1. Cu3Au-type Ni3Sn: DFT-r2SCAN computed band gap 0.00 eV [experimental value: Ni3Sn (P63/mmc): band gap = 0 eV (metallic, no gap)]
2. hematophanite (Pb4Fe3O8Cl), pressurized to 12 GPa: mBEEF total magnetic moment per atom 0.75 μB per atom
3. orthorhombic Ti2V2CN3 (Cmmm): PET-OMat-S (machine-learned potential) formation energy per atom -1.25 eV per atom
4. tetragonal Pd8Ge (I4/mmm): GFN1-xTB (tight binding) (remark: doubtful: it relaxed to a cell whose proportions differ from the given one's by over 8%) G_H 17.06 GPa, E_Hill 49.14 GPa, second-order elastic constant C11 154.5 GPa, second-order elastic constant C12 125.4 GPa, second-order elastic constant C13 133.7 GPa, second-order elastic constant C33 140.9 GPa